Calculated properties

Measurements on Sn5Sr3 (Cmcm) find a volume of 30.90 Å³/atom (diffraction). According to r²SCAN, Sn5Sr3 (Cmcm, orthorhombic) has a volume of 31.8 Å³ per atom. According to HSE06, As2Au2BiPd2SbSr2 (Imma, orthorhombic) has a density of states within about 0.4 eV of the Fermi level of 0.349 states/eV per atom and an energy of mixing from SrPdAuAsSb and SrPdAuAsBi in the P4/nmm structure of -4.075 meV/atom.